Ag1 F7 Fe2 in C2/c, monoclinic
functional: PBE+U
lattice constant a: 19.70 Å
lattice constant b: 5.205 Å
lattice constant c: 5.537 Å
β of the conventional cell: 94.80 °

2H-WSe2 in P63/mmc, +1% biaxial strain in the (0001) plane
functional: PBE+D3(BJ)
lattice constant a: 3.310 Å
lattice constant c: 12.72 Å
density: 9.400 g/cm³
mean distance to the nearest neighbour: 2.540 Å
shortest distance from Se to its first shell of neighbours: 2.540 Å
longest distance from Se to its first shell of neighbours: 2.540 Å
measured: unstrained WSe2 (hexagonal, P63/mmc): a = 3.28, c = 12.98 Å, density 9 g/cm³

FeB2N3 in R32, -0.8% biaxial strain in the (0001) plane
functional: rev-vdW-DF2
lattice constant a: 4.444 Å
lattice constant c: 18.72 Å
density: 3.718 g/cm³
mean distance to the nearest neighbour: 1.507 Å
shortest distance from Fe to its first shell of neighbours: 1.754 Å
longest distance from Fe to its first shell of neighbours: 1.754 Å

ordered ZnSe<sub>0.5</sub>Te<sub>0.5</sub> in Pmn2<sub>1</sub>, orthorhombic
functional: PBEsol
lattice constant a: 4.133 Å
lattice constant b: 7.158 Å
lattice constant c: 6.782 Å
density: 5.583 g/cm³
mean distance to the nearest neighbour: 2.487 Å

Al2 La1 Lu1 O6 in R32, rhombohedral, under biaxial strain of -1.2% in the (0001) plane
functional: r²SCAN
lattice constant a: 5.239 Å
lattice constant c: 12.94 Å
density: 7.514 g/cm³
mean distance to the nearest neighbour: 1.966 Å
shortest distance from O to its first shell of neighbours: 1.872 Å
longest distance from O to its first shell of neighbours: 1.899 Å

Al9 Nb3 Ti4 in P4/mmm, tetragonal
functional: PBEsol
lattice constant a: 5.599 Å
lattice constant c: 8.138 Å
density: 4.642 g/cm³
mean distance to the nearest neighbour: 2.796 Å
shortest distance from Ti to its first shell of neighbours: 2.799 Å
longest distance from Ti to its first shell of neighbours: 2.841 Å
measured: a = 5.607, c = 8.27 Å (X-ray diffraction)

BaCdTe2 in R-3m, at 6 GPa
functional: PBE
lattice constant a: 4.515 Å
lattice constant c: 21.57 Å
density: 6.605 g/cm³
mean distance to the nearest neighbour: 3.096 Å
mean distance from the Te site to its 6 nearest neighbours: 3.175 Å

O3 Pb1 Zr1 in Amm2, orthorhombic, under biaxial strain of +1.6% in the (001) plane
functional: r²SCAN
lattice constant a: 4.204 Å
lattice constant b: 5.990 Å
lattice constant c: 5.936 Å
density: 7.697 g/cm³
mean distance to the nearest neighbour: 2.111 Å
shortest distance from Zr to its first shell of neighbours: 2.030 Å
measured: O3 Pb1 Zr1 (Amm2): a = 4.134, b = 5.89, c = 5.897 Å (diffraction, on the paper's own axes); unstrained O3 Pb1 Zr1 (Pbam): density 8.3 g/cm³

Bi2 Ca1 Fe6 in P3m1, trigonal
functional: PBE
lattice constant a: 5.219 Å
lattice constant c: 12.80 Å

Co2Ni2GeSi3 in Pm, +2.4% biaxial strain in the (001) plane
functional: PBE
lattice constant a: 5.397 Å
lattice constant b: 3.294 Å
lattice constant c: 5.722 Å
density: 6.402 g/cm³
mean distance to the nearest neighbour: 2.313 Å
shortest distance from Si to its first shell of neighbours: 2.286 Å

Al1 Ti1 in R-3m, rhombohedral
functional: PBEsol
lattice constant a: 2.849 Å
lattice constant c: 13.92 Å
density: 3.811 g/cm³
mean distance to the nearest neighbour: 2.844 Å
measured: Al1 Ti1 (γ, P4/mmm): density 3.83 g/cm³

Al1 As1 B1 N1 in P-6m2, hexagonal, under biaxial strain of +1% in the (0001) plane
functional: PBE+D3(BJ)
lattice constant a: 3.289 Å
lattice constant c: 6.596 Å
density: 3.405 g/cm³
mean distance to the nearest neighbour: 1.899 Å
shortest distance from Al to its first shell of neighbours: 1.899 Å
longest distance from Al to its first shell of neighbours: 1.899 Å

Hf1 O8 Ti1 Zr2 in Cmm2, orthorhombic
functional: PBE
lattice constant a: 6.811 Å
lattice constant b: 6.822 Å
lattice constant c: 6.372 Å
density: 6.022 g/cm³
mean distance to the nearest neighbour: 2.034 Å
shortest distance from Hf to its first shell of neighbours: 2.082 Å

hexagonal diamond Si, uniaxial strain ε = +2.4% along [1-100]
functional: PBEsol
lattice constant a: 3.890 Å
lattice constant c: 6.305 Å
density: 2.292 g/cm³
mean distance to the nearest neighbour: 2.357 Å
shortest distance from Si to its first shell of neighbours: 2.357 Å
longest distance from Si to its first shell of neighbours: 2.377 Å
measured: unstrained Si (cubic, Fd-3m): density 2.33 g/cm³ (298 K); unstrained Si (δ-Si, α-La type, P63/mmc): a = 3.8, c = 6.28 Å (decompressed from β-Si)

Cu1 Ga1 O8 W2 in P2, monoclinic, uniaxial strain ε = -3.6% along [001]
functional: r²SCAN
lattice constant a: 4.667 Å
lattice constant b: 5.729 Å
lattice constant c: 4.748 Å
density: 8.227 g/cm³
mean distance to the nearest neighbour: 1.868 Å
shortest distance from Cu to its first shell of neighbours: 2.038 Å

ordered Mg<sub>0.5</sub>Zn<sub>0.5</sub>Se in R-3m, rhombohedral, uniaxial strain ε = -2% along [0001]
functional: PBE
lattice constant a: 3.869 Å
lattice constant c: 18.46 Å
density: 5.154 g/cm³
mean distance to the nearest neighbour: 2.699 Å
shortest distance from Se to its first shell of neighbours: 2.686 Å
longest distance from Se to its first shell of neighbours: 2.739 Å